{"formula": "ordered Na0.25Li0.75Cl0.5I0.5", "sg": "C2", "xc": "PET-MAD-S 1.6 (machine-learned potential)", "atomic volume [Å3/atom]": 27.9}
{"formula": "A15 Cr3Ge", "case": "ε_biax = -1% in the (001) plane", "xc": "HSE06", "theoretical E_gap [eV]": 0.00, "measured": "unstrained Cr3Ge (A15, Pm-3n): band gap 0 eV (a metal, no gap)"}
{"formula": "silver mercury gallium selenide (AgHg2GaSe4)", "sg": "I-42m", "xc": "PBEsol", "softest optical mode frequency at q = 0 (negative if unstable) [cm-1]": 22.35}
{"formula": "CPb3", "sg": "P3m1", "xc": "PBEsol", "atomic volume [Å3/atom]": 26.1}
{"formula": "ScAl2Si", "sg": "I4/mmm", "xc": "SevenNet-l3i5 (machine-learned potential)", "c11 [GPa]": 116.6, "c12 [GPa]": 122.8, "c13 [GPa]": 44.73, "c33 [GPa]": 151.9, "c44 [GPa]": 22.76}
{"formula": "In2B2PSb3", "sg": "R3m", "xc": "PBEsol", "enthalpy of formation [eV atom⁻¹]": 0.28}
{"formula": "SiC", "sg": "I2_12_12_1", "case": "ε_biax = +0.5% in the (001) plane", "xc": "PBEsol", "strain-induced change in total energy [meV per atom]": 0.485, "⟨σ_∥⟩ (tension positive) [GPa]": 1.486}
{"formula": "hafnium zirconium molybdenum telluride (HfZrMoTe6)", "sg": "P3m1", "xc": "LDA", "enthalpy of formation [eV atom⁻¹]": -0.57}
{"formula": "Ti2GeO", "sg": "R3m", "xc": "PBEsol", "enthalpy of formation [eV atom⁻¹]": -1.46}
{"formula": "Fr5CuO2Te", "sg": "P4/mmm", "case": "ε_biax = -3% in the (110) plane", "xc": "PET-MAD-S 1.6 (machine-learned potential)", "remark": "without LO-TO splitting", "top zone-centre optical mode [cm-1]": 667}
{"formula": "Mg2ZnN2", "sg": "I4/mmm", "case": "-1% uniaxial strain along [100]", "xc": "PBEsol", "softest optical mode frequency at q = 0 (negative if unstable) [cm-1]": 161.2, "Tr(κ_L)/3 at room temperature [W/(m·K)]": 17.41, "300 K lattice thermal conductivity (LTC) transverse to the c axis [W/(m·K)]": 16.39, "phonon thermal conductivity along the c-axis at room temperature [W/(m·K)]": 19.45, "average lattice thermal conductivity of the isotopically pure crystal at room temperature [W/(m·K)]": 18.64}
{"formula": "yttrium scandium gallium nitride (YSc3Ga2N6)", "sg": "P2/m", "xc": "SevenNet-0+D3(BJ) (machine-learned potential)", "atomic volume [Å3/atom]": 11.4}
{"formula": "titanium germanide (Ti2Ge)", "sg": "I4/mcm", "xc": "HSE12s", "theoretical E_gap [eV]": 0.00}
{"formula": "cesium magnesium gold selenide (CsMgAuSe2)", "sg": "Cmme", "xc": "PBE0", "theoretical E_gap [eV]": 3.76}
{"formula": "hexagonal-diamond Ge", "sg": "P63/mmc", "case": "+4.5% shear strain between [0001] and [11-20]", "xc": "GFN1-xTB (tight binding)", "remark": "without LO-TO splitting", "top zone-centre optical mode [cm-1]": 234, "measured": "unstrained Ge (4-layer polytype, P63/mmc): highest zone-centre phonon 299 cm⁻¹ (powder, Raman)"}
{"formula": "tungsten nitride (W2N)", "sg": "P6_3/mmc", "case": "ε_biax = +1.6% in the (0001) plane", "xc": "r²SCAN", "remark": "without LO-TO splitting", "top zone-centre optical mode [cm-1]": 556}
{"formula": "NbAu2Ag intermetallic", "sg": "P4/mmm", "xc": "r²SCAN", "enthalpy of formation [eV atom⁻¹]": -0.12}
{"formula": "Sc2Ru3Ga intermetallic", "sg": "Cmmm", "xc": "PET-MAD-S 1.6 (machine-learned potential)", "atomic volume [Å3/atom]": 15.3}
{"formula": "GeSbTe3", "sg": "R-3", "xc": "PBEsol+D3(BJ)", "theoretical E_gap [eV]": 0.00}
{"formula": "VCo3Ga2 intermetallic", "sg": "Cmmm", "xc": "r²SCAN", "near-Fermi-level density of states (DOS, window half-width ≈ 0.4 eV) [states/eV per atom]": 0.512, "DOS spin polarization near E_F [%]": 56.47, "highest Γ-point phonon frequency of the simulation cell [cm-1]": 324.1, "largest single-site spin moment (m_max) [μB]": 1.008}
{"formula": "Cu2GeS2Se", "sg": "Imm2", "xc": "r²SCAN", "near-Fermi-level density of states (DOS, window half-width ≈ 0.2 eV) [states/eV per atom]": 0.040}
{"formula": "InAl5AsSb5", "sg": "P3m1", "case": "at 3 GPa", "xc": "HSE06", "softest optical mode frequency at q = 0 (negative if unstable) [cm-1]": 31.54}
{"formula": "Ba2GeS2Se2", "sg": "P2_1/m", "xc": "PBEsol", "static dielectric constant ε_0": 13.0}
{"formula": "CaAs2N4", "sg": "Cc", "xc": "r²SCAN", "one-third of the trace of the high-frequency dielectric tensor": 4.710, "polarization-averaged long-wavelength refractive index": 2.170}
{"formula": "K2HfBrI5", "sg": "I4mm", "xc": "r²SCAN", "softest optical mode frequency at q = 0 (negative if unstable) [cm-1]": -30.98, "one-third of the trace of the high-frequency dielectric tensor": 3.717, "polarization-averaged long-wavelength refractive index": 1.928, "n_e − n_o": -0.035}
{"formula": "Pt2Mo-type VNi2", "sg": "Immm", "case": "+3% axial strain in the [001] direction", "xc": "HSE06", "atomic volume [Å3/atom]": 11.1, "measured": "unstrained VNi2 (Immm): volume 11.57 Å³/atom (diffraction)"}
{"formula": "Li2Cu3Ni3", "sg": "Fmmm", "xc": "PET-OMat-S (machine-learned potential)", "G_Hill [GPa]": 46.75, "aggregate Young's modulus Y (VRH) [GPa]": 123.8, "highest Γ-point phonon frequency of the simulation cell [cm-1]": 444.2, "ν_H": 0.324, "longitudinal sound velocity v_l (polycrystalline) [km s⁻¹]": 5.050, "transverse wave speed c_T in a polycrystalline solid [km s⁻¹]": 2.578}
{"formula": "galena (PbS)", "sg": "Fm-3m", "case": "-0.5% axial strain in the [110] direction", "xc": "MACE-MPA-0 (machine-learned potential)", "softest optical mode frequency at q = 0 (negative if unstable) [cm-1]": 21.13}
{"formula": "hafnium germanide (HfGe)", "sg": "Pnma", "xc": "HSE06", "remark": "without LO-TO splitting", "top zone-centre optical mode [cm-1]": 249}
{"formula": "rubidium yttrium tin bromide (RbYSnBr6)", "sg": "P312", "xc": "MACE-MPA-0 (machine-learned potential)", "atomic volume [Å3/atom]": 43.2}
{"formula": "NaBiTi2O6", "sg": "R3", "case": "on the lattice of NaBiHf2O6", "xc": "HSE06", "softest optical mode frequency at q = 0 (negative if unstable) [cm-1]": -27.04}
{"formula": "Au3Ag2 intermetallic", "sg": "C2/m", "case": "under 4 GPa", "xc": "PBEsol", "remark": "without LO-TO splitting", "top zone-centre optical mode [cm-1]": 170}